Computed values

Task: estimate the r2SCAN+rVV10 result for Hg₂Zn₂TeS₃ in No. 5.
Answer: bulk modulus K 63 GPa

Q: What does r2SCAN+rVV10 give for cobalt sulfoantimonide in No. 198?
A: The V/N is 16.3 Å^3/atom.
As measured, CoSbS (Pmn21) has a volume of 17.15 Å³/atom (diffraction).

Task: estimate the r2SCAN meta-GGA result for Cu₄ZrTe₄ in No. 121.
Answer: shear modulus G 29 GPa and elastic modulus (E) 74 GPa

Task: estimate the r2SCAN's bands fitted to HSE06's (with spin-orbit coupling) result for Cu2MgGeTe4 in I-42m (temperature: 300, bands: hse06, doping: 19).
Answer: band gap (+) or band overlap (−) of the band structure used, in HSE06 with SOC 0.79 eV

Q: What does AMSET without the carriers' screening of phonons (r2SCAN's bands fitted to HSE06's, with spin-orbit coupling) give for CuCdVO₄ in No. 63?
A: The electron mobility at 300 K (AMSET) is 1 cm² V⁻¹ s⁻¹, the maximum n-type power factor at 300 K (AMSET) is 2.2 μW/(cm K²), the S (AMSET, n_e = 10¹⁹ cm⁻³, T = 300 K) is -555 μV/K, the peak n-type ZT at 300 K with an assumed lattice thermal conductivity is 0.07, the second-best-axis μ_n at 300 K computed with AMSET is 0.0 cm² V⁻¹ s⁻¹ and the intrinsic electron–polar-phonon scattering rate at 300 K is 375.1 per ps.

Task: estimate the r2SCAN meta-GGA result for sudburyite (palladium monoantimonide) in No. 194.
Answer: charge-current spin polarization P_j (majority spin positive) 0.00 %, min. plasma freq. over all directions 6.88 eV, max. eigenvalue of the ω_p tensor 6.98 eV, resistivity × mean free path (ρλ) 10.3 10⁻¹⁶ Ω m², resistivity × electron MFP, best axis 10.3 10⁻¹⁶ Ω m² and resistivity scaling figure of merit ρ_0 × λ (worst axis) 10.3 10⁻¹⁶ Ω m²

Task: estimate the r2SCAN meta-GGA result for melilite-type Ho₂Be₂SiO₇.
Answer: V/N 10.4 Å^3/atom
As measured, it has a volume of 10.52 Å³/atom (diffraction).

Task: estimate the GGA-PBEsol result for Zr₄CN in No. 74.
Answer: bulk modulus K 140 GPa

Q: What does HSE06 hybrid DFT give for Cu₂InGaTe₄ in No. 82?
A: The magnetic moment is 0.00 μB/atom.

Q: What does HSE06 hybrid DFT give for kesterite Ag₂ZnSnTe₄ (temperature: 120)?
A: The HSE06 lattice thermal conductivity κ_lat in the c direction at 120 K from the phonon Boltzmann equation is 5.55 W/mK.

Task: estimate the r2SCAN, with independent particles result for Ca₃Ga₂Si₂ in No. 71.
Answer: extinction coefficient k of the film at 193 nm 2.02, index of refraction of the film at 193 nm 1.22 and thickness giving an optical density (OD) of 3 at a wavelength of 193 nm 55 nm

Task: estimate the Boltzmann equation in r2SCAN+rVV10 result for La₂GeCl₂ in No. 166 (temperature: 300).
Answer: κ_l,avg (300 K, phonon BTE, r2SCAN) 4.77 W/mK, r2SCAN BTE phonon thermal conductivity κ_ph in the direction of poorest heat conduction at 300 K 0.88 W/mK, highest-to-lowest directional ratio of lattice thermal conductivity κ_l at 300 K obtained by solving the BTE with r2SCAN force constants 7.66, mean relative phonon linewidth at 300 K (BTE, r2SCAN) 1.15 % and relative coherence contribution to the lattice thermal conductivity at 300 K (BTE, r2SCAN) 1.37 %

Q: What does r2SCAN meta-GGA give for Ni₂CuB in No. 12?
A: The magnetic moment is 0.00 μB/atom.

Task: estimate the r2SCAN+rVV10 result for Ti₂AlGe₃ (110) in No. 38.
Answer: specific surface energy 1.64 J m-2

Q: What does HSE06 hybrid DFT give for KNa₂ErI₆ in No. 5 (remark: 4f levels left out)?
A: The calculated E_gap is 4.36 eV.

Q: What does r2SCAN meta-GGA give for AlNb₃O₉ in No. 26?
A: The ΔH_f is -2.86 eV atom⁻¹.

Q: What does r2SCAN meta-GGA give for Ca5Ga2As6 in Pbam?
A: The calculated E_P at the smallest direct gap is 0.01 eV.

Task: estimate the r2SCAN meta-GGA result for MgZnS₂ in No. 115.
Answer: ΔH_f -1.30 eV atom⁻¹

Q: What does HSE06 hybrid DFT give for MgHg2ZnSe4 in I-4?
A: The calculated E_gap is 1.35 eV.

Task: estimate the r2SCAN meta-GGA result for Zr₄GeN₂ in No. 63.
Answer: V/N 15.6 Å^3/atom

Task: estimate the r2SCAN meta-GGA result for Ag₃TaS₄ in No. 215.
Answer: V/N 28.1 Å^3/atom

Task: estimate the r2SCAN meta-GGA result for Hf₃ON in No. 161.
Answer: D_calc 13.57 g cm⁻³, E_hull (compound itself excluded from the hull) 103 meV per atom, cohesive energy 7.21 eV atom⁻¹ and electronic DOS g(E_F) 0.41 per eV per atom

Task: estimate the G0W0 with spin-orbit coupling result for Mg₂Ge₃O₈ in No. 12.
Answer: calculated E_gap 6.33 eV

Task: estimate the Boltzmann equation in r2SCAN, with I's mass set to 79.9 result for cubic antiperovskite Na₃OI (temperature: 300, mass of: I, mass: 79.9).
Answer: off-diagonal share of the phonon thermal conductivity at 300 K from r2SCAN Boltzmann transport with one atomic species assigned a different mass 7.31 %, r2SCAN BTE 4ph share of heat-carrying phonon scattering at T = 300 K with mass substitution on one element 19.6 %, phonon mean free path at 50% cumulative lattice thermal conductivity at 300 K (BTE, r2SCAN, one element's mass changed) 7.4 nm, κ_ph,a (300 K, r2SCAN BTE, modified mass for one atomic species) 2.76 W/mK, phonon thermal conductivity along the b axis at T = 300 K from r²SCAN Boltzmann transport calculations with the mass of one atomic species modified 2.76 W/mK and lattice thermal conductivity along the c axis at 300 K (BTE, r2SCAN, one element's mass modified) 2.76 W/mK

Q: What does HSE06 hybrid DFT give for defect chalcopyrite zinc indium selenide?
A: The calculated E_gap is 1.94 eV.
In the lab, it shows a band gap of 1.82 eV.

Q: What does r2SCAN+rVV10 give for CuCdAlS₃ in No. 8?
A: The D_calc is 4.09 g cm⁻³, the E_hull (compound itself excluded from the hull) is 26 meV per atom and the cohesive energy is 3.95 eV atom⁻¹.

Task: estimate the Boltzmann equation in r2SCAN+rVV10 result for luzonite-type In₃GaAs₄ in No. 215.
Answer: relative coherence contribution to the lattice thermal conductivity at 300 K (BTE, r2SCAN) 0.90 %, highest-to-lowest directional ratio of lattice thermal conductivity κ_l at 300 K obtained by solving the BTE with r2SCAN force constants 1.00, r2SCAN BTE phonon thermal conductivity κ_ph in the direction of poorest heat conduction at 300 K 18.07 W/mK, mode-averaged phonon linewidth normalized by frequency at 300 K in r2SCAN with van der Waals corrections 1.0 % and κ_l,avg (300 K, phonon BTE, r2SCAN) 18.07 W/mK
Experiment gives Ga0.25In0.75As (alloy, F-43m) a thermal conductivity of 0.08 W/(cm K) (polycrystal, 300 K).

Q: What does Boltzmann equation in PET-OMat, on a structure that the potential relaxed and DFT didn't give for TbSCl in P21/c (temperature: 300)?
A: The off-diagonal share of the lattice thermal conductivity at 300 K in an MLIP-based BTE calculation is 9.00 %, the four-phonon scattering rate normalized to the total rate for heat-carrying phonons at 300 K (BTE with MLP force constants) is 8.0 %, the thermal-conductivity-weighted median phonon mean free path at 300 K from the BTE with a machine-learning interatomic potential is 12.3 nm, the lattice thermal conductivity along the a axis at 300 K from the Boltzmann transport equation with a machine learning interatomic potential is 1.49 W/mK, the κ_lat along the b axis at 300 K from the phonon Boltzmann equation with a machine-learned potential is 1.96 W/mK and the phonon thermal conductivity along the c axis at 300 K from the BTE with an ML potential is 2.66 W/mK.

Task: estimate the PBEsol+DMFT at 600 K with no U on the anions result for Bi₂FeGaO₆ in No. 1.
Answer: threshold energy hν for an absorption coefficient of 5 per μm (insulator, DMFT) 3.0 eV, α(633 nm) from DMFT 0.1 per μm, reflectivity at 633 nm (DMFT) 19 %, paramagnetic-phase gap from DMFT optics 1.3 eV and solar absorptance α_s of the 200 nm insulating film (DMFT) 11 %

Task: estimate the HSE06 hybrid DFT result for BiCu₃Se₄ in No. 121.
Answer: magnetic moment 0.00 μB/atom

Q: What does r2SCAN with independent particles and HSE06's gap, where absorption reaches 1 per μm give for Zn2PN3 in Cmc21 (remark: by direct transitions alone, 0.90 eV above the indirect gap)?
A: The threshold energy hν for an absorption coefficient of 1 per micron is 5.05 eV.

Task: estimate the r2SCAN meta-GGA result for ullmannite nickel antimonide sulfide.
Answer: ΔH_f -0.35 eV atom⁻¹